DFT results

## CdAs2 in I4122, -1.6% biaxial strain in the (001) plane
PET-OMat-S (machine-learned potential) results
atomic volume: 26.1 A^3/atom

## cubic Ta3Sb in Pm-3n
GGA-PBEsol results
Poisson's ratio (Hill): 0.304
polycrystalline P-wave velocity: 4.614 km/s
aggregate shear-wave velocity VS: 2.447 km/s
elastic-constant Debye temperature TD: 310.7 K

## tetragonal CuRh in P4/mmm
DFT-LDA results
electronic density of states near the Fermi level (within about 0.4 eV): 1.438 states/eV per atom

## wurtzite zinc sulfide
GGA-PBEsol results
hole effective mass (harmonic mean over directions): 0.426 mₑ
experiment: hole mass 0.49 m_e (in the basal plane, top)

## beta-lithium aluminide in Fd-3m, uniaxial strain ε = +2% along [110]
DFT-LDA results
electronic density of states near the Fermi level (within about 0.2 eV): 0.168 states/eV per atom
average Fermi velocity: 5.712 10⁵ m/s
strain energy: 1.677 meV/atom
uniaxial stress (+ tensile, − compressive): 1.792 GPa

## hexagonal Li3As (lithium arsenide) in P6_3/mmc, uniaxial strain ε = +1% along [0001]
RPBE results
strain energy: 0.425 meV/atom
uniaxial stress (+ tensile, − compressive): 0.754 GPa

## tetragonal LiAg in P4/mmm
GGA-PBEsol results
atomic volume: 15.0 A^3/atom
experiment: LiAg (Pm-3m): volume 15.90 Å³/atom (diffraction)

## tetragonal TiNbC2 in P4/mmm, (1,1) superlattice
r2SCAN meta-GGA results
electronic density of states near the Fermi level (within about 0.4 eV): 0.300 states/eV per atom
direction-averaged Drude plasma frequency: 6.046 eV
ωp (basal plane): 6.000 eV
c-axis Drude plasma frequency: 6.137 eV
(ρλ)_avg over directions: 9.739 10⁻¹⁶ Ω m²
basal-plane resistivity scaling figure of merit (ρ0λ): 9.798 10⁻¹⁶ Ω m²